Au2Se3 [Fdd2] was studied in GGA-PBE, where its atomic volume equals 24.5 Å³ per atom.

ordered Sn0.3125Ge0.3125Si0.375 [Cm] was studied in PET-OMat-S (machine-learned potential), where its atomic volume equals 26.0 Å³ per atom.

Sc4InN5 [R-3m] (-1.6% biaxial strain in the (0001) plane) was studied in MACE-MPA-0 (machine-learned potential), where its atomic volume equals 11.5 Å³ per atom.

Within PET-OMat-S (machine-learned potential), ordered Ta0.5Nb0.5Co2 [F-43m] (under uniaxial strain of -2.4% in the [001] direction) is found to have an atomic volume of 12.5 Å³ per atom.

Within PET-OMat-S (machine-learned potential), wurtzite boron nitride is found to have an atomic volume of 6.0 Å³ per atom. Experimentally, BN (F-43m) has a volume of 5.91 Å³/atom (diffraction).

Within MACE-MPA-0 (machine-learned potential), Nb3HfO8 [Immm] ((001)-plane biaxial strain: -1.6%) is found to have an atomic volume of 12.1 Å³ per atom.

Within PET-OMat-S (machine-learned potential), ordered W0.75Mo0.25O3 [P4] is found to have an atomic volume of 14.2 Å³ per atom.

Within GGA-PBEsol, RuTi2La3O9 [P4/mmm] is found to have an atomic volume of 12.0 Å³ per atom.